DFT results

crystal  symmetry  functional  atomic volume [Å³ per atom]  experimental value
cubic lanthanum dihydride  -  r2SCAN0  15.2  volume = 15.00 Å³/atom (diffraction)
CsBi3Se5  Pnma  B3LYP  35.8  volume = 32.86 Å³/atom (293 K, diffraction)
Ba(IO3)2·H2O  No. 15  MS2  15.0  volume = 14.91 Å³/atom (diffraction)
Ag2GeS3  No. 36  LDA  20.8  volume = 22.06 Å³/atom (diffraction)
antiferroelectric orthorhombic sodium metaniobate  No. 57  revPBE  12.6  volume = 11.89 Å³/atom (diffraction)
Zn3In2S6  P3m1  PBEsol  21.1  volume = 22.29 Å³/atom (diffraction)
Heusler Ni2VGa  -  r2SCAN  11.8  volume = 12.23 Å³/atom (diffraction)
chalcopyrite lithium gallium ditelluride  -  HSE06  29.9  -
zinc aluminate spinel  No. 227  vdW-DF-cx  9.5  volume = 9.46 Å³/atom (diffraction)
α-GeTe  R3m  BEEF-vdW  30.1  GeTe (Fm-3m): volume = 27.27 Å³/atom (diffraction)
Pd(IO3)2  Pbca  PBEsol  14.4  volume = 14.76 Å³/atom (293 K, diffraction)
corundum-type Mg4Ta2O9  -  revTPSS  10.9  volume = 10.82 Å³/atom (diffraction)